How well do first-principles methods describe Zr2Ni (I4/mcm)?

Lattice constant c
- expt.: 5.27 Å (CuAl2 type)
- expt.: 5.259 Å (303 K, powder XRD)
- expt.: 5.252 Å
- expt.: 5.266 Å (diffraction)
- calculated, PBEsol: 5.145 Å
- calculated, LDA: 5.092 Å

Melting point
- expt.: 1440 K (CuAl2 type (C16))
- calculated, PBEsol: 1302 K

Lattice constant a
- expt.: 6.487 Å (diffraction)
- expt.: 6.49 Å (CuAl2 type)
- expt.: 6.509 Å (303 K, powder XRD)
- calculated, LDA: 6.368 Å
- calculated, PBEsol: 6.423 Å